Calculated properties

hexagonal TbH$_3$O$_3$
functional: PBEsol
volume: 8.6 Å³ per atom
lab value: volume = 8.86 Å³/atom (diffraction)

SrMg$_2$Ag (space group Cmcm)
functional: PET-OMAD-S (machine-learned potential)
volume: 26.1 Å³ per atom